Computed values

titanium tantalum nitride (TiTaN₃) [R3̄] was studied in DFT-r2SCAN, where its net spin moment equals 0.0 μB/atom.
Within DFT-r2SCAN, calcium titanium technetium oxide (Ca₈Ti₇TcO₂₄) [P1̄] is found to have a shear modulus of 110 GPa and a Young's modulus (Y) of 277 GPa.
Be₅CN₂ [P6₃mc] was studied in DFT-r2SCAN, where its formation energy equals -0.8 eV atom⁻¹.
Rb₃₁Ga(BF₄)₂Br₂₄Cl₆ [R3m] was studied in DFT-HSE06, where its calculated energy gap equals 4.7 eV.
Within r2SCAN+rVV10, BiAlTe2 [P-3m1] is found to have a ρ of 6.25 g/cm3, an energy relative to competing phases of 189 meV per atom, a cohesive energy per atom of 3.04 eV atom⁻¹ and a total DOS at the Fermi energy of 0.36 per eV per atom.
Within DFT-HSE06, TiAs₂O₇ [P2₁/c] is found to have a calculated energy gap of 4.8 eV.
the Ni-V-Sn compound Ni₂VSn [I4/mmm] was studied in DFT-r2SCAN, where its ρ equals 7.44 g/cm3, its cohesive energy per atom equals 4.39 eV atom⁻¹ and its total DOS at the Fermi energy equals 0.401 per eV per atom.
ordered Sn₀.₅Si₀.₅OF₂ [Cmme] was studied in r2SCAN+rVV10, where its average volume per atom equals 19 Å3/atom.
indium gallium selenide (InGaSe₃) [P3m1] was studied in r2SCAN+rVV10, where its ρ equals 5.53 g/cm3 and its cohesive energy per atom equals 3.43 eV atom⁻¹.
the Li-Ca-Ni compound LiCa₂Ni₂ [R3̄m] was studied in DFT-r2SCAN (remark: the magnetic order is undecided), where its energy of the lowest non-ferromagnetic order relative to the ferromagnetic state equals 1 meV per magnetic atom.
The point defect V_Ga[0] in gallium tin oxide (GaSnO₂) [R3̄m] (Ga-rich limit) was studied in DFT-r2SCAN, where its ΔE_f equals 3.6 eV.
Pd5Be4P [Amm2] was studied in DFT-r2SCAN, where its net spin moment equals 0.0 μB/atom.
Within DFT-HSE06, CuHf3V8O24 [P-1] is found to have a formation energy of -2.7 eV atom⁻¹.
Within r2SCAN+rVV10, β-HfNBr is found to have an average volume per atom of 18 Å3/atom. Experimentally, HfNBr (Pmmn) has a volume of 21.12 Å³/atom (diffraction).
Within r2SCAN+U, the (110) facet of zinc manganese aluminum oxide (ZnMn₃Al₈O₁₆) [P4̄m2] is found to have an E_vac − E_VBM of 5.0 eV.
The (100) surface of BaSrGaSbO6 [F-43m] (against: water) was studied in band alignment (HSE06, as a correction to r2SCAN+rVV10) (remark: from the mean of two faces 2.4 eV apart; about 1.9 eV more on a face of like energy), where its OER driving force of photogenerated holes at pH 7 from HSE06 equals 0.57 eV.
The (221) facet of vanadium technetium arsenide (VTc₂As) [Fm3̄m] was studied in r2SCAN+rVV10, where its γ_surf equals 2.4 J m⁻².
CoV₂O₄ spinel was studied in DFT-r2SCAN, where its maximum atomic magnetic moment μ_max equals 2.35 μ_B, its magnetic polarization J equals 0.16 T, its abs(P(E_F)) equals 100 % and its energy of the lowest non-ferromagnetic order relative to the ferromagnetic state equals -105 meV per magnetic atom. In experiments on it, the ordered moment is 3.05 μB (spinel, ferrimagnetic, for Co, 5 K, neutron diffraction) and the saturation moment per atom is 0.171 μB (spinel).
Within DFT-r2SCAN, Ti5Ta2Re3Ni2Cu6 [P4/mmm] (remark: the magnetic order is undecided) is found to have a net spin moment of 0.0 μB/atom.
Within r2SCAN+U+rVV10, Co₂TeO₆ [R3̄] is found to have a calculated smallest direct gap of 2.93 eV.
the Co-Ni-Ga compound Co₂NiGa₃ [P3̄m1] was studied in DFT-r2SCAN, where its net spin moment equals 0.3 μB/atom.
Within DFT-r2SCAN, the (100) facet of neodymium nickel silicide (Nd₃Ni₆Si₂) [Im3̄m] (NM calculation) is found to have a γ_surf of 1.4 J m⁻².
Within DFT-r2SCAN, a neutral Zn vacancy in Pd12ZnSb3 [P4/mmm] (Zn-rich) is found to have a ΔE_f of 2.3 eV.
RuPdSi2 [Pmma] was studied in DFT-PBEsol, where its net spin moment equals 0.0 μB/atom.
Within DFT-r2SCAN, iron cobalt silicide (Fe₄Co₃Si) [R3̄m] is found to have a net spin moment of 1.9 μB/atom.
Ti2Al2N [P-3m1] was studied in DFT-PBEsol, where its net spin moment equals 0.0 μB/atom.
Within r2SCAN+rVV10, Mg₈Hg₆AlRuTe₁₆ [Cm] is found to have a ρ of 5.56 g/cm3, an energy relative to competing phases of 103 meV per atom and a cohesive energy per atom of 2.71 eV atom⁻¹.
Cs3K3Ba4Ta2O12 [F222] was studied in r2SCAN+rVV10, where its average volume per atom equals 20 Å3/atom.
yttrium titanium niobium oxide (YTiNbO₆) [P2₁/c] was studied in DFT-r2SCAN, where its net spin moment equals 0.0 μB/atom.
Within DFT-r2SCAN, CaYSc2SiAs [P4/nmm] is found to have a formation energy of -0.9 eV atom⁻¹.
Within DFT-r2SCAN, Sc7Co12Ni5 [P-43m] is found to have an average volume per atom of 13 Å3/atom.
Within DFT-r2SCAN, BaSrMg2Ta2N6 [Amm2] is found to have an average volume per atom of 14 Å3/atom.